When CdBe3S2Te2 in Cmm2 is calculated with SevenNet-0 (machine-learned potential), the shear modulus (VRH average) is 21.41 GPa, the E_VRH is 56.95 GPa, the ν (Hill average) is 0.330, the longitudinal wave velocity of the polycrystalline aggregate is 4.329 km/s, the aggregate shear-wave velocity V_S is 2.182 km/s and the θ_D from the mean sound velocity is 263.3 K.
When ZnGeO3 in R32 is calculated with vdW-DF-cx, the calculated E_g (direct) is 1.888 eV.
When tetragonal barium titanate ((100) biaxial strain, ε = -0.5%) is calculated with r²SCAN, the volume per atom is 12.9 A^3/atom. Experiment gives unstrained BaTiO3 (P4mm) a volume of 12.85 Å³/atom (diffraction).
We ran PBEsol+D3(BJ) on Na3SbAs2Cl2 in Fmm2 and found that its density of states within about 0.2 eV of the Fermi energy is 0.375 states/eV per atom.
We ran GGA-PBEsol on BaHfSi3O9 in P-6c2 and found that its m_e* is 0.53 m₀.
When a 2D sheet of TiSnS4 is calculated with SCAN, the calculated E_g (direct) is 0.990 eV.
When WZrS3Se in P3m1 is calculated with r²SCAN+D3(BJ), the formation energy per atom is -1.15 eV per atom.
We ran GGA-PBEsol on MoMnN in I-4m2 and found that its density of states within about 0.2 eV of the Fermi energy is 0.587 states/eV per atom, its spin polarisation near the Fermi level is 28.90 % and its largest local spin magnetic moment μ_spin is 2.200 Bohr magnetons.
When ZrGa2-type TiAl2 ((001) biaxial strain, ε = -1.2%) is calculated with PET-OMAD-S (machine-learned potential), the lowest zone-centre optic mode frequency (negative when imaginary) is 222.9 1/cm.
When TiVP4O14 in P1 is calculated with GGA-PBE, the volume per atom is 13.4 A^3/atom.
When Li2PtH4 in I4/mmm is calculated with GGA-PBE, the calculated E_g (direct) is 2.201 eV.
When GeC2O6 in C222 is calculated with GGA-PBEsol (remark: doubtful), the directional harmonic mean hole mass ⟨1/m_h*⟩⁻¹ is 2.215 m₀.
We ran r²SCAN on CdHgSTe in P4/mmm (at a pressure of 4.5 GPa) and found that its volume per atom is 23.2 A^3/atom.
We ran r²SCAN on SrVAs2 in P21/c and found that its average nearest-neighbor distance at the 2-coordinate As site is 2.370 Å.
When strontium iron niobate in P4/mmm is calculated with GGA-PBEsol (remark: doubtful), the formation energy per atom is -2.64 eV per atom.
We ran PBE+D3(BJ) on ordered WS0.75Se1.25 in P3m1 ((0001) biaxial strain, ε = -1%) and found that its perpendicular strain ε_⊥ along the (0001) normal is 0.374 %.
We ran PET-OMat-S (machine-learned potential) on Ni2Cu3Al in Pm (remark: without LO-TO splitting) and found that its highest Γ-point phonon frequency is 340 1/cm.
When Li2BiNbO6 in R-3 (-1% biaxial strain in the (0001) plane) is calculated with HSE06@PBE, the calculated E_g (direct) is 3.018 eV.
We ran PBE+U on BaZn2V2O8 in P-3m1 and found that its lattice parameter a is 5.740 Å and its cell length c is 8.275 Å.
We ran r²SCAN on VMoN2 in P-3m1 (under uniaxial strain of +2% in the [0001] direction) and found that its mean lateral strain ε_lat is -0.473 %.
When 1T-hafnium diselenide in P-3m1 ((0001) biaxial strain, ε = -1.5%) is calculated with MACE-MPA-0+D3(BJ) (machine-learned potential), the E_strained − E_unstrained is 4.341 meV atom⁻¹ and the mean biaxial stress (tension positive) is -1.999 GPa.
When HgZnSeTe in R3m (-1% biaxial strain in the (10-10) plane) is calculated with GGA-PBEsol (remark: without LO-TO splitting), the highest Γ-point phonon frequency is 180 1/cm.
When SnSi6Ge7 in R3 is calculated with vdW-DF2 (remark: doubtful), the m_e* is 0.15 m₀.
We ran LDA on zircon-type ScPO4 in I41/amd (+0.5% biaxial strain in the (001) plane) and found that its volume per atom is 10.1 A^3/atom. In the lab, unstrained ScPO4 (I41/amd) shows a volume of 10.43 Å³/atom (diffraction).
We ran GGA-PBEsol on Ni5Cu3In4 in P3m1 (under uniaxial strain of -1% in the [0001] direction) and found that its lattice parameter a is 4.251 Å, its cell length c is 10.46 Å, its density is 9.568 g cm⁻³, its mean NN distance is 2.553 Å, its shortest bond length from Ni to its first coordination sphere is 2.541 Å and its maximum first-shell bond length around nickel is 3.051 Å.
We ran GGA-PBE on Ba2Bi in I4/mmm ((001) biaxial strain, ε = +2%) and found that its volume per atom is 47.9 A^3/atom.
When Sr2TiMnO6 in Fm-3m is calculated with PBE+U (remark: not the ground state), the total magnetic moment per atom is 0.30 Bohr magnetons per atom.
We ran PW91 on Y3AlN4 in Cmmm (Imma order) (remark: doubtful: it includes the strain energy of another functional's geometry) and found that its formation energy per atom is -1.43 eV per atom.
When CaCu2SnSe4 in I-4 is calculated with MACE-MPA-0 (machine-learned potential) (remark: without LO-TO splitting), the highest Γ-point phonon frequency is 208 1/cm.
We ran TPSS on GeSi3C3Sn in P3m1 (at a pressure of 3 GPa) and found that its density of states within about 0.2 eV of the Fermi energy is 0.170 states/eV per atom.
We ran PET-MAD-S 1.6 (machine-learned potential) on TlVC2 in R3m and found that its shear modulus (VRH average) is 34.90 GPa, its E_VRH is 95.58 GPa, its elastic tensor component C11 is 189.7 GPa, its elastic tensor component C12 is 105.7 GPa, its elastic tensor component C13 is 75.46 GPa and its elastic tensor component C33 is 204.4 GPa.
When aluminum arsenate in I-4 ((001) biaxial strain, ε = +1.6%) is calculated with HSE06@PBE, the calculated E_g (direct) is 6.342 eV.